DFT results

chromium germanium telluride (CrGeTe3), isolated sheet by PBEsol → mean nearest-neighbour (NN) spacing 2.584 angstrom, height difference Δz between the highest and lowest atoms 3.401 angstrom, unit-cell parameter a 6.788 angstrom, average nearest-neighbor distance at the 4-coordinate Ge site 2.548 angstrom
FeNi5 (P-3m1), +2.4% uniaxial strain along [0001] by PBE → net spin moment 0.95 μ_B/atom
AlB3N2P2, isolated sheet, +1.5% biaxial strain in its plane by GFN1-xTB (tight binding) → theoretical band-gap energy 1.37 eV
FeSrCO2 (#123), spins alternating (110) planes by PBE → net spin moment 0.00 μ_B/atom
Hg2Cd2S3Se (#160) by PBE → E_form -0.40 eV atom⁻¹
AlCu (#187), -1.5% uniaxial strain along [0001] by LDA → D(E) averaged from about 0.2 eV below to about 0.2 eV above EF 0.228 states/eV per atom, average band velocity magnitude at EF 8.561 10⁵ m/s, energy difference ΔE with respect to the unstrained lattice 2.219 meV/atom, longitudinal stress in uniaxial tension (+) or compression (−) -3.776 GPa
Te2V2O9 (#43) by PBEsol → theoretical band-gap energy 2.09 eV [observed: band gap = 2.0 eV (single crystal, absorption edge)]
Cu6Na3K3As4 (#8) by PET-OMat-S (machine-learned potential) → atomic volume 22.8 Å³ per atom
ε-tantalum nitride (#189) by PBEsol → D(E) averaged from about 0.2 eV below to about 0.2 eV above EF 0.096 states/eV per atom
kesterite CZTSe, +2% biaxial strain in the (001) plane by PET-OMat-S+D3(BJ) (machine-learned potential) → energy difference ΔE with respect to the unstrained lattice 3.362 meV/atom, average of the two in-plane principal stresses (tension taken as positive) 1.155 GPa
gallium phosphide (GaP) (#166) by AM05 → theoretical band-gap energy 0.86 eV [observed: GaP (F-43m): band gap = 2.24 eV (p-type)]
Bi2Sb4Se3Te6, isolated sheet by r2SCAN → VBM depth below vacuum 5.30 eV
Sr (P63/mmc) by revTPSS → atomic volume 54.5 Å³ per atom [observed: Sr (Fm-3m): volume = 56.32 Å³/atom (diffraction)]
cerium monotelluride (CeTe) (#225), -0.75% biaxial strain in the (001) plane by PBEsol → net spin moment 0.42 μ_B/atom
GaLiAsCl (#24) by PBE → unit-cell parameter a 5.960 angstrom, b-axis lattice constant 6.014 angstrom, cell parameter along the c axis 10.53 angstrom, mass per unit volume 3.290 g/cm3, mean nearest-neighbour (NN) spacing 2.423 angstrom, d_min(Ga–first shell) 2.391 angstrom
Mg3Zn4S3Se4 (Imm2), -3% biaxial strain in the (001) plane by vdW-DF-cx → electron effective mass 0.16 m₀